Simulation summary

r2SCAN meta-GGA run on ZrTa2SiC2 (P63mc), with the lattice vectors of ZrTa2AlC2 finished: bulk resistivity at room temperature = 81.5 μΩ cm
LAK run on TaCr2 (Fd-3m), -1% uniaxial strain along [111] finished: cell volume per atom = 14.1 Å³/atom; vs experiment: unstrained TaCr2 (P63/mmc): volume = 14.11 Å³/atom (diffraction)
r²SCAN+rVV10 run on stannite Ag2CoSnS4 (remark: not the ground state) finished: cell volume per atom = 22.1 Å³/atom
DFT-LDA run on SiO2 (C2), biaxial ε_∥ = -2.4%, (010) plane finished: lowest Γ-point phonon frequency excluding acoustic modes (imaginary reported as negative) = 35.75 cm^-1